CuAu2BiIn (space group P3m1) was studied in BEEF-vdW, where its average DOS within approximately ±0.2 eV of the Fermi level equals 0.383 states/eV per atom. TiNbB2 (space group Pm) was studied in GGA-PBEsol, where its average DOS within approximately ±0.4 eV of the Fermi level equals 0.410 states/eV per atom, its maximum zone-centre phonon frequency ω_max of the modelled cell equals 707.0 1/cm and its excess enthalpy over a mechanical mixture of Cmcm NbB and Cmcm TiB equals -9.637 meV/atom. Within SevenNet-0 (machine-learned potential), CaOs2Al3 (space group P4/mmm) is found to have a V/N of 16.7 A^3/atom. Within BLYP, Ir2CoNi (space group C2/m) is found to have an average DOS within approximately ±0.2 eV of the Fermi level of 1.399 states/eV per atom, a mean Fermi velocity ⟨vF⟩ of 3.305 10⁵ m/s, a spin polarisation of the electronic states near the Fermi level of -14.45 % and a max. atomic spin moment ms of 1.563 μ_B. Within PET-OMat-S (machine-learned potential), Cd2Hg3S3Se2 (space group Imm2) (biaxial ε∥ = -1.2%, (001) plane) (remark: without LO-TO splitting) is found to have an ω_max(Γ) of 252 1/cm. Sn4SSe2Te (space group P2/m) was studied in GGA-PBEsol, where its Voigt–Reuss–Hill shear modulus equals 30.84 GPa, its modulus of elasticity (Hill average) equals 77.88 GPa, its Hill-averaged Poisson ratio equals 0.263, its polycrystalline longitudinal elastic wave velocity vl equals 3.951 km s⁻¹, its polycrystalline shear wave velocity equals 2.242 km s⁻¹ and its θD^el equals 248.0 K. Within HISS+SOC, VW2B2 (space group P4/mbm) is found to have an average DOS within approximately ±0.2 eV of the Fermi level of 0.283 states/eV per atom. Within SCAN+rVV10, AuSeH (space group P-1) is found to have a theoretical minimum direct band gap of 1.346 eV. In3GaAsPSb2 (space group Cm) (-0.5% biaxial strain in the (001) plane) was studied in PET-OMAD-S (machine-learned potential) (remark: without LO-TO splitting), where its ω_max(Γ) equals 329 1/cm. Ge3N4 (germanium(IV) nitride) (space group P31c) (+2.4% strain along [11-20], no Poisson relaxation) was studied in GGA-PBEsol, where its frequency of the lowest Γ-point optical mode (negative values denote imaginary frequencies) equals 113.1 1/cm, its average electronic part of the relative permittivity equals 5.313 and its directionally averaged long-wavelength refractive index equals 2.305. Experimentally, unstrained Ge3N4 (Fd-3m) has a refractive index of 2.4 (Brillouin scattering combined with laser ultrasonics). MgZnS2 (space group Pna21) (biaxial ε∥ = -0.5%, (001) plane) was studied in GGA-PBEsol, where its frequency of the lowest Γ-point optical mode (negative values denote imaginary frequencies) equals 70.17 1/cm, its average electronic part of the relative permittivity equals 4.987 and its directionally averaged long-wavelength refractive index equals 2.233. Within HSE, In3GaAlP5 (space group R3m) (remark: doubtful: it includes the strain energy of another functional's geometry) is found to have a ΔHf of -0.42 eV/atom. Ge2SiN4 (space group Fd-3m) (+2% biaxial strain in the (111) plane) was studied in PET-OMat-S (machine-learned potential), where its V/N equals 9.9 A^3/atom. Within MACE-MPA-0 (machine-learned potential), YZnSn2 (space group P4/nmm) (biaxial ε∥ = +0.5%, (001) plane) is found to have a V/N of 23.6 A^3/atom. Within GGA-PBEsol, K2NaLiZn2O4 (space group Cm) is found to have a θD^el of 357.8 K. RuCuAl6 (space group Fm-3m) was studied in LDA (remark: doubtful), where its average DOS within approximately ±0.2 eV of the Fermi level equals 0.402 states/eV per atom. Zr2NbCo2 (space group Immm) (biaxial ε∥ = +2.4%, (001) plane) was studied in GGA-PBEsol, where its V/N equals 16.8 A^3/atom. MoV3C4 (space group Pmm2) was studied in PET-OMat-S (machine-learned potential), where its ΔHf equals 0.17 eV/atom. beta-cristobalite silicon dioxide (space group I-42d) (applied [110]–[001] shear of +1.5%) was studied in GGA-PBEsol, where its frequency of the lowest Γ-point optical mode (negative values denote imaginary frequencies) equals 130.9 1/cm. HfSnSe2Te2 (space group P3m1) was studied in r2SCAN+rVV10, where its theoretical density equals 6.807 g/cc, its mean NN distance equals 2.773 Å, its lattice parameter along the a axis equals 3.914 Å, its lattice constant c equals 13.06 Å and its average distance from the Sn site to its 6 nearest neighbors equals 2.820 Å. Within r²SCAN, Ba2Cu2Cd2S5 (space group C2/m) (-1% [001] uniaxial strain) is found to have a strain energy per atom of 0.465 meV/atom and a stress along the uniaxial loading direction (positive for tension) of -0.655 GPa. Within HSE, Ag2HfSeTe2 (space group Cmc21) is found to have a V/N of 26.5 A^3/atom. Within MS-B86bl, TiSiO4 (space group I-4) (+3% biaxial strain in the (001) plane, other dimensions held) is found to have a theoretical minimum direct band gap of 4.140 eV. Within LDA (VWN), RbCdIrH6 (space group F-43m) (remark: doubtful) is found to have an electron effective mass m* of 1.05 m_0.